According to PBEsol, tetragonal ordered Zr0.5Ti0.5O2 (P-421m) has a lattice constant a of 4.722 Å, a lattice constant c of 6.199 Å, a density of 4.879 g/cm³, a mean distance to the nearest neighbour of 1.971 Å, a shortest distance from Ti to its first shell of neighbours of 1.940 Å and a longest distance from Ti to its first shell of neighbours of 2.011 Å. In the lab, Zr0.5Ti0.5O2 (orthorhombic, Pbcn) shows a density of 5.15 g/cm³ (theoretical density from unit cell).

At the r2SCAN level, tetragonal ZrIr2SiGe (I4mm) (uniaxial [001] strain of -3%) shows a lattice constant a of 4.041 Å, a lattice constant c of 29.17 Å, a density of 12.06 g/cm³, a mean distance to the nearest neighbour of 2.475 Å, a shortest distance from Ir to its first shell of neighbours of 2.359 Å and a longest distance from Ir to its first shell of neighbours of 2.438 Å.

According to r2SCAN, tetragonal YHfIr2 (P4/mmm) has a lattice constant a of 3.207 Å, a lattice constant c of 7.252 Å, a density of 14.51 g/cm³ and a mean distance to the nearest neighbour of 2.843 Å.

At the r2SCAN+D3(BJ) level, ZrTiSe4 (P2/m) (-1% uniaxial strain along [010]) shows a lattice constant a of 6.101 Å, a lattice constant b of 3.633 Å, a lattice constant c of 6.372 Å, a density of 5.349 g/cm³, a mean distance to the nearest neighbour of 2.586 Å and a shortest distance from Se to its first shell of neighbours of 2.568 Å.

At the PBEsol level, tetragonal MgTaRu2 (P4/mmm) shows a lattice constant a of 3.115 Å, a lattice constant c of 6.233 Å, a density of 11.19 g/cm³ and a mean distance to the nearest neighbour of 2.681 Å.

At the PBEsol level, BiTl2FeO6 (P1) (spins parallel) shows a lattice constant a of 5.651 Å, a lattice constant b of 5.651 Å, a lattice constant c of 5.914 Å, a density of 9.369 g/cm³ and a mean distance to the nearest neighbour of 2.096 Å.

At the r2SCAN level, tetragonal SrLi2SiTe4 (I-42m) shows a lattice constant a of 7.486 Å, a lattice constant c of 8.635 Å, a density of 4.392 g/cm³ and a mean distance to the nearest neighbour of 2.714 Å.

According to PBEsol, Mn3B4 (Immm) has a lattice constant a of 2.932 Å, a lattice constant b of 2.939 Å, a lattice constant c of 12.63 Å, a density of 6.349 g/cm³, a mean distance to the nearest neighbour of 1.908 Å and a shortest distance from B to its first shell of neighbours of 1.705 Å. Measurements on Mn3B4 (Immm) find a = 2.96, b = 3.032, c = 12.86 Å (diffraction, on the paper's own axes) and a density of 6.12 g/cm³.

At the r2SCAN+D3(BJ) level, orthorhombic Co2S (Cmcm) (P = 4 GPa) shows a lattice constant a of 3.335 Å, a lattice constant b of 13.17 Å, a lattice constant c of 3.500 Å, a density of 6.481 g/cm³, a mean distance to the nearest neighbour of 2.137 Å and a shortest distance from S to its first shell of neighbours of 2.131 Å.

At the r2SCAN level, trigonal ordered CaAuAs0.5Sb0.5 (P3m1) (+1% (0001) biaxial strain) shows a lattice constant a of 4.581 Å, a lattice constant c of 8.013 Å, a density of 7.648 g/cm³, a mean distance to the nearest neighbour of 2.843 Å, a shortest distance from Sb to its first shell of neighbours of 2.664 Å and a longest distance from Sb to its first shell of neighbours of 2.664 Å.

According to r2SCAN, orthorhombic ordered InAs0.375Sb0.625 (C222) has a lattice constant a of 3.216 Å, a lattice constant b of 8.000 Å, a lattice constant c of 32.11 Å, a density of 7.045 g/cm³, a mean distance to the nearest neighbour of 2.922 Å and a shortest distance from As to its first shell of neighbours of 2.811 Å.

At the PBEsol level, In2AlSb3 (C2/m) shows a lattice constant a of 6.693 Å, a lattice constant b of 5.282 Å, a lattice constant c of 8.829 Å, a density of 6.806 g/cm³, a mean distance to the nearest neighbour of 2.903 Å and a β of the conventional cell of 103.5 °.

At the r2SCAN level, monoclinic Zr8MnNi (C2/m) shows a lattice constant a of 11.34 Å, a lattice constant b of 3.267 Å, a lattice constant c of 11.03 Å, a density of 6.857 g/cm³, a mean distance to the nearest neighbour of 2.758 Å and a β of the conventional cell of 92.16 °.

At the HSE06 level, LiLa2TaO6 (P21/c) shows a lattice constant a of 5.612 Å, a lattice constant b of 5.803 Å, a lattice constant c of 9.703 Å, a density of 7.199 g/cm³, a mean distance to the nearest neighbour of 2.081 Å and a β of the conventional cell of 124.9 °. Experimentally, it has a = 5.621, b = 5.776 Å (powder X-ray diffraction, on the paper's own axes).

According to r2SCAN, HfCo2NiSi5 (P3m1) has a lattice constant a of 3.845 Å, a lattice constant c of 9.695 Å, a density of 6.628 g/cm³ and a mean distance to the nearest neighbour of 2.310 Å.

According to r2SCAN+D3(BJ), monoclinic CF4 (C2/c) (P = 8 GPa) has a lattice constant a of 7.688 Å, a lattice constant b of 3.728 Å, a lattice constant c of 7.286 Å, a density of 3.174 g/cm³, a mean distance to the nearest neighbour of 1.318 Å and a shortest distance from F to its first shell of neighbours of 1.318 Å. Measurements on CF4 (C2/c) find a = 8.435, b = 4.32, c = 8.48 Å (diffraction, on the paper's own axes).